formula	space group	case	method	atomic volume [Å^3/atom]	experimental value
intermetallic CoFe7	Fm-3m	-	HISS	13	-
intermetallic Mo2Co5Ru	Amm2	-	GGA-PBEsol	12	-
TaNbO5 (tantalum niobium oxide)	Immm	-	GGA-PBEsol	14	-
Ga5N4As	R3m	-	GFN1-xTB (tight binding)	15	-
AgGaS2	R-3m	-	MS-PBEl	21	AgGaS2 (I-42d): volume = 21.15 Å³/atom (diffraction)
In2Al6Sb5As3	P3m1	-0.5% biaxial strain in the (0001) plane	GGA-PBEsol	28	-
intermetallic Cu2Ni3Sn2	C2/m	-	GGA-PBEsol	15	-
cubic barium disilicide	-	+1.5% equibiaxial strain in (001)	GGA-PBEsol	25	unstrained BaSi2 (P-3m1): volume = 25.20 Å³/atom (diffraction)
MoRu2Al6	Fmmm	-	GGA-PBEsol	14	-
Rb4PtAs2 (rubidium platinum arsenide)	R-3m	pressure: 4.5 GPa	PET-OMat-S (machine-learned potential)	34	-
Sc2CoAs	Amm2	+2.4% biaxial strain in the (010) plane	MACE-MPA-0 (machine-learned potential)	18	-
chalcopyrite silver indium sulfide	I-42d	+1.5% equibiaxial strain in (001)	r²SCAN	25	unstrained AgInS2 (I-42d): volume = 24.16 Å³/atom (diffraction)